Calculated properties

Task: estimate the rVV10 result for γ-nitrogen (under an applied pressure of 2 GPa) (remark: doubtful: two programs disagree under rVV10).
Answer: atomic volume 16 A^3/atom

Task: estimate the OFR2 result for Ti3SnC (Pm-3m).
Answer: atomic volume 15 A^3/atom

Q: What does r2SCAN meta-GGA give for Sc4ZrS (C2/c)?
A: The atomic volume is 23 A^3/atom.

In the lab, CaO (Fm-3m) shows a volume of 13.91 Å³/atom (diffraction).
Q: What does MACE-MPA-0 (machine-learned potential) give for calcium oxide (#221)?
A: The atomic volume is 13 A^3/atom.